Computed values

We ran DFT (LDA) on Ag2CdGeS2Te2 (C2) and found that its enthalpy of formation is -0.2 eV per atom.
We ran PET-OMAD-S (machine-learned potential) on CuPt3Cd8 (Pm-3m) and found that its speed of sound (shear waves, polycrystal) is 1.065 km/s and its Debye temperature ΘD from the average sound velocity is 131.2 K.
We ran DFT-r2SCAN on tetragonal Mg3TaIr4 (P4/mmm) and found that its lattice constant a is 4.387 Å, its cell length c is 6.230 Å, its density is 14.17 g/cm^3 and its average distance from each atom to its closest neighbor is 2.685 Å.
We ran DFT-PBEsol on orthorhombic Ba2SnGe (Amm2) (+0.75% equibiaxial strain in (001)) and found that its average volume per atom is 35 Å^3/atom.
When rhombohedral Na2MgHgF6 (R3) (+1% axial strain in the [1-100] direction) is calculated with DFT-r2SCAN, the strain energy per atom is 0.245 meV atom⁻¹ and the axial stress under uniaxial loading (tensile positive) is 0.597 GPa.
We ran DFT-HSE06 on PtTe2 (P-3m1) (-1.6% biaxial strain in the (0001) plane) and found that its average volume per atom is 26 Å^3/atom. Experiment gives unstrained PtTe2 (P-3m1) a volume of 24.43 Å³/atom (diffraction).
When tetragonal Co2Ni3Ag (P4/mmm) (+0.75% equibiaxial strain in (001)) is calculated with DFT-r2SCAN, the lattice constant a is 2.591 Å, the cell length c is 10.57 Å, the density is 9.406 g/cm^3, the average distance from each atom to its closest neighbor is 2.454 Å, the shortest Ni–neighbor distance in the first coordination shell is 2.413 Å and the longest Ni bond length in the first coordination shell is 2.743 Å.
We ran DFT-r2SCAN on trigonal Ru2TaNbN4 (P3m1) and found that its density is 8.819 g/cm^3, its average distance from each atom to its closest neighbor is 1.950 Å, its lattice constant a is 3.222 Å, its cell length c is 11.14 Å and its average nearest-neighbor distance at the 4-coordinate Ru site is 1.978 Å.